Simulation summary

Task: estimate the r²SCAN result for cubic Nb₆RhIn (Pm3̄).
Answer: formation energy -0.17 eV atom⁻¹

Task: estimate the r2SCAN+rVV10 result for tetragonal Cd₄Te₂SeS (I4̄).
Answer: formation energy -0.62 eV atom⁻¹

Q: What does r2SCAN+rVV10 give for tetragonal KLiPt₃Zn₂Ga₃ (P4/nmm)?
A: The formation energy is -0.53 eV atom⁻¹.

Q: What does HSE give for rhombohedral MgZnTeSe (R3m)?
A: The formation energy is -1.01 eV atom⁻¹.

Q: What does r²SCAN give for orthorhombic La₄Y₂₆HgN₃₀ (Pmmm)?
A: The formation energy is -1.84 eV atom⁻¹.

Task: estimate the r2SCAN+U result for KCoO2 (P63/mmc).
Answer: formation energy -1.36 eV atom⁻¹

Q: What does r²SCAN give for rhombohedral RbHfAsS (R3m)?
A: The formation energy is -1.32 eV atom⁻¹.

Q: What does r2SCAN+rVV10 give for monoclinic NaBiTiO₄ (P2/c)?
A: The formation energy is -2.39 eV atom⁻¹.

Q: What does r²SCAN give for trigonal Rb₂Sc₆S₉ (P3̄1m)?
A: The formation energy is -2.10 eV atom⁻¹.

Task: estimate the r²SCAN result for Ti2Pt3AlGe3 (P3m1).
Answer: formation energy -0.85 eV atom⁻¹

Task: estimate the HSE result for tetragonal VO₂ (P4/nmm).
Answer: formation energy -2.51 eV atom⁻¹
When V2O4 (P21/c) is measured, the formation enthalpy is -342 kcal/mol (298 K).

Q: What does r²SCAN give for monoclinic SnV₂O₆ (C2/m)?
A: The formation energy is -2.23 eV atom⁻¹.

Q: What does r²SCAN give for tetragonal TiAl₁₂ (I4/m)?
A: The formation energy is -0.11 eV atom⁻¹.

Q: What does r²SCAN give for FeCo2Pt (P4/mmm)?
A: The formation energy is -0.16 eV atom⁻¹.

Task: estimate the r²SCAN result for cubic SnS (P2₁3).
Answer: formation energy -0.45 eV atom⁻¹
In the lab, SnS (Pnma) shows a formation enthalpy of -100 kJ/mol (298 K).

Task: estimate the r2SCAN+U result for MnAl₂O₄ spinel (Fd3̄m).
Answer: formation energy -3.02 eV atom⁻¹
Experiment gives it a formation enthalpy of -2100 kJ/mol (298 K, thermochemical tables).